First-principles data

K₃InCl₆ (Fm-3m, no. 225) by r2SCAN meta-GGA -> volume 31.8 Å³/atom; vs experiment: K3InCl6 (P21/c): volume = 27.65 Å³/atom (295 K, diffraction)
HfPtSi (F-43m, no. 216), (110)-plane biaxial strain: +2% by DFT (PBEsol) -> mean electronic relative permittivity 16.05, long-wavelength refractive index (mean over directions) 4.006
GeSi₃ (R3m, no. 160) by DFT (PBEsol) -> volume 20.8 Å³/atom
Ca₃W₂O₉ (R-3c, no. 167) by DFT-LDA -> density 6.368 g/cm³, mean distance to the nearest neighbour 2.005 Å, lattice constant a 9.388 Å, lattice constant c 12.95 Å, mean distance from the Ca site to its 12 nearest neighbours 2.695 Å
CsGeI3 (R3m), -0.5% biaxial strain in the (11-20) plane by HSE06@PBE -> calculated band gap 1.00 eV; vs experiment: unstrained CsGeI3 (R3m): band gap = 1.6 eV
β′-CuZn by DFT-LDA -> density of states within about 0.2 eV of the Fermi level 0.237 states/eV per atom, mean Fermi velocity 13.12 10⁵ m/s
zirconium diselenide (ZrSe₂), 2D slab by DFT (PBEsol) -> electron affinity 5.21 eV
WSi (P-6m2) by DFT (PBEsol) -> lowest optical phonon at the zone centre (negative if imaginary) 330.6 cm⁻¹
SnGeSeS₃ (P1, no. 1) by r2SCANh -> calculated band gap 2.81 eV
CoNi₄Si₁₀ (R-3m, no. 166), under 9 GPa by DFT (PBE) -> density of states within about 0.4 eV of the Fermi level 0.219 states/eV per atom
PbCd4Se5 (Imm2) by vdW-DF2 (remark: doubtful: it includes the strain energy of another functional's geometry) -> energy of formation -0.51 eV/atom
InBPSb (R3m, no. 160) by DFT (PBEsol) (remark: doubtful) -> static permittivity 15.2